In experiments on unstrained Lu2Zn17 (R-3m), a = 8.922, c = 13.102 Å (diffraction structure determination). Within DFT-PBEsol, Lu2Zn17 (#166) (+2.4% biaxial strain parallel to (0001)) is found to have a lattice constant a of 8.960 Å, a lattice constant c of 12.67 Å, a density of 8.264 g/cm³, a mean distance to the nearest neighbour of 2.578 Å, a shortest distance from Zn to its first shell of neighbours of 2.513 Å and a longest distance from Zn to its first shell of neighbours of 3.159 Å. Cd3SeTe2 (#156) was studied in DFT (LDA), where its lattice constant a equals 4.452 Å, its lattice constant c equals 10.88 Å, its density equals 5.968 g/cm³, its mean distance to the nearest neighbour equals 2.694 Å, its shortest distance from Se to its first shell of neighbours equals 2.610 Å and its longest distance from Se to its first shell of neighbours equals 2.672 Å.